Calculated properties

PBEsol gives ordered Sc0.625Al0.125In0.25N (P2) (-1.5% isotropic strain within the (001) plane) an effective mass of electrons of 0.45 m_e.
LDA predicts that Zr3SiO8 (Amm2) (lattice fixed to that of Zr3TiO8) has a theoretical band gap of 3.14 eV.
PET-OMat-S (machine-learned potential) predicts that Mg2SbBr (P-6m2) has a lowest zone-centre optic mode frequency (negative when imaginary) of 25.38 1/cm.
Experimentally, Fe (Im-3m) has a volume of 11.78 Å³/atom (diffraction). optB88-vdW gives bcc iron (Im-3m) a mean atomic volume of 11.2 A^3/atom.
MACE-MPA-0 (machine-learned potential) predicts that a 2D form of ordered Sn0.5Ge0.5Se (uniaxial strain εxx = +1%, x ∥ shortest lattice vector) (remark: without LO-TO splitting) has an ω_max(Γ) of 214 1/cm.
PET-OMat-S (machine-learned potential) gives wurtzite aluminum nitride (uniaxially strained by +1.6% along [0001]) an energy difference ΔE with respect to the unstrained lattice of 2.779 meV/atom and a σ (uniaxial, tension positive) of 5.333 GPa.
MACE-MPA-0 (machine-learned potential) gives zinc-blende SiGe (F-43m) a polycrystalline shear modulus in the Voigt-Reuss-Hill approximation of 42.90 GPa, a VRH-averaged elastic modulus E of 108.1 GPa, an elastic tensor component C11 of 115.4 GPa, an elastic tensor component C12 of 55.07 GPa and an elastic tensor component C44 of 54.33 GPa.
PBEsol predicts that TlLiI2 (P4/mmm) (remark: without LO-TO splitting) has an ω_max(Γ) of 143 1/cm.